Calculated properties

[DFT-LDA] monoclinic Ge7 Ni8 Si1 (space group Pm), (001) biaxial strain, ε = +1.6%: calculated Eg = 0.00 eV
[GGA-PBE] orthorhombic Cu4 Ni1 Pd1 Sn2 (space group Pmm2), (001) biaxial strain, ε = -2%: calculated Eg = 0.00 eV
[GW (G₀W₀@LDA)] cubic Ca1 Cl2 (space group Fm-3m): calculated Eg = 7.56 eV; vs observed: Ca1 Cl2 (Pnnm): band gap 10.5 eV (single crystal, XPS and quantum yield)
[vdW-DF-C09] tetragonal O6 Sr2 Ti1 Zr1 (space group P4/mmm): calculated Eg = 1.82 eV
[r²SCAN] CsCl-type LiHg, uniaxial strain ε = +1.5% along [110]: calculated Eg = 0.00 eV
[LDA+SOC] ZrSe2 (space group Fm-3m): calculated Eg = 0.00 eV; vs observed: ZrSe2 (1T, P-3m1): band gap 1.2 eV
[revPBE+D3(BJ)-ATM] ScInN2 (space group P3m1), -2% biaxial strain in the (0001) plane: calculated Eg = 1.52 eV
[mBJ] Hg2SSe (space group P3m1), +1% biaxial strain in the (0001) plane: calculated Eg = 0.31 eV
[GW (G₀W₀@PBE)] α-CsPbI3: calculated Eg = 2.16 eV
[GGA-PBEsol] CoCd (space group P-6m2): calculated Eg = 0.00 eV
[GGA-PBE] Se2 W1, two-dimensional (2D) nanosheet, in the WS2 lattice: calculated Eg = 1.44 eV
[GGA-PBE] trigonal Al6 C10 Hf3 V3 (space group P-3m1), -2.25% biaxial strain parallel to (0001), zero out-of-plane strain: calculated Eg = 0.00 eV